Calculated properties

Formula & Symmetry & System & Functional & Result & observed \\
\hline
face-centered cubic Sc & - & - & PBEsol & average DOS within approximately ±0.2 eV of the Fermi level 1.849 states/eV per atom; mean Fermi speed 2.729 10⁵ m/s; Hill shear modulus 24.78 GPa; Young's modulus E in the Hill approximation 64.51 GPa; elastic constant C11 73.94 GPa; elastic constant C12 44.38 GPa & Sc (P63/mmc): Young's modulus = 74.4 GPa (CRC handbook value); Sc (hexagonal, P63/mmc): shear modulus = 29.1 GPa \\
Li2LaIn & Fm-3m & - & PBEsol+D3(BJ) & average DOS within approximately ±0.2 eV of the Fermi level 0.250 states/eV per atom; mean Fermi speed 3.613 10⁵ m/s & - \\
Bi3AlN4 & P-43m & keeping the Y3AlN4 lattice & PBEsol & average DOS within approximately ±0.2 eV of the Fermi level 0.426 states/eV per atom & - \\
MoReSe4 & Cm & - & SCAN & average DOS within approximately ±0.2 eV of the Fermi level 0.401 states/eV per atom & - \\